Experiment gives unstrained RhSn2 (I4/mcm) a volume of 19.37 Å³/atom (diffraction).
Task: estimate the HSE06 result for the Rh-Sn compound RhSn2 (Cmce, #64) (-1% uniaxial strain along [100]).
Answer: volume 20.1 Å³/atom

Q: What does MS2 give for SrAlGeH (P3m1, #156) (+1% biaxial strain in the (10-10) plane)?
A: The volume is 19.7 Å³/atom.

Task: estimate the EAM (force field) result for the Fe-Co-Pd compound Fe2CoPd (P-6m2, #187).
Answer: volume 12.4 Å³/atom

Task: estimate the PET-MAD-S 1.6 (machine-learned potential) result for the beryllium copper lead telluride BeCu2PbTe4 (I-4, #82).
Answer: volume 28.1 Å³/atom

Task: estimate the HSE06 result for wolframite-type scandium tantalate (+1.2% uniaxial strain along [010]).
Answer: volume 11.7 Å³/atom

Q: What does PBEsol give for the gallium aluminum indium nitride Ga4AlInN6 (R3, #146) (+1% biaxial strain in the (11-20) plane)?
A: The volume is 12.0 Å³/atom.

Q: What does MACE-MPA-0 (machine-learned potential) give for Zr2AlO5 (Cmcm)?
A: The volume is 12.9 Å³/atom.

Measurements on C2H6Zn (P21/c) find a volume of 10.61 Å³/atom (150 K, diffraction).
Task: estimate the r2SCAN+D3(BJ) result for C2H6Zn (P2_1/c, #14).
Answer: volume 9.3 Å³/atom

Task: estimate the PBEsol result for the Ni-Au compound NiAu (Pm-3m, #221).
Answer: volume 13.6 Å³/atom

Q: What does r2SCAN give for the Ba-Cu-Zn compound Ba5CuZn4 (P4/mmm, #123)?
A: The volume is 33.2 Å³/atom.

Task: estimate the r2SCAN+rVV10 result for SnSSe (Ima2).
Answer: volume 31.0 Å³/atom

Q: What does HSE06 give for the strontium calcium magnesium chloride Sr2CaMgCl8 (Pmmm, #47)?
A: The volume is 29.5 Å³/atom.